DFT results

Calculations on AcCuOTe (P4/nmm) with TM yield a volume of 21.0 Å³ per atom. With DFT-HSE06, we obtain for Na2GeBr3Cl (#38) a volume of 29.5 Å³ per atom. With PET-MAD-S 1.6 (machine-learned potential), we obtain for SrTiPt2In (#119) a volume of 21.7 Å³ per atom. With BLYP, we obtain for Ag2Cu2TiS4 (#121) a volume of 22.3 Å³ per atom. Calculations on Sc2In2S (#166) with vdW-DF2 yield a volume of 24.7 Å³ per atom. With r2SCAN+rVV10, we obtain for 2H-YCuO2 (#194) (+1% (0001) biaxial strain) a volume of 15.4 Å³ per atom. Calculations on TiCo2Pt (#123) (-2.25% (001) biaxial strain) with DFT-r2SCAN (remark: doubtful) yield a volume of 12.6 Å³ per atom. Calculations on BaTiTa2O8 (#164) with DFT-PBEsol yield a volume of 16.7 Å³ per atom. With PET-OMAD-S (machine-learned potential), we obtain for CdPbP2 (#122) a volume of 26.5 Å³ per atom. With DFT-HSE06, we obtain for HfO2 (hafnium oxide) (#137) (+3% [001] uniaxial strain) a volume of 11.1 Å³ per atom. Experimentally, unstrained HfO2 (P21/c) has a volume of 11.53 Å³/atom (diffraction). With PET-OMat-S (machine-learned potential), we obtain for Zn3InSnSe2 (R-3m) a volume of 21.4 Å³ per atom. With DFT-PBEsol, we obtain for NaLi5 (P-62m) a volume of 22.8 Å³ per atom. With HISS+SOC, we obtain for Mg2Be4S3Se3 (#156) a volume of 18.3 Å³ per atom. Calculations on hexagonal diamond silicon (+1.5% (0001) biaxial strain) with PET-OMat-S (machine-learned potential) yield a volume of 20.9 Å³ per atom. In experiments on unstrained Si (Fd-3m), the volume is 20.02 Å³/atom (300 K, diffraction). Calculations on TiNb3Si8 (#8) with MACE-MPA-0 (machine-learned potential) yield a volume of 14.8 Å³ per atom. With DFT (LDA), we obtain for Ge5S2Se3 (#139) a volume of 20.2 Å³ per atom.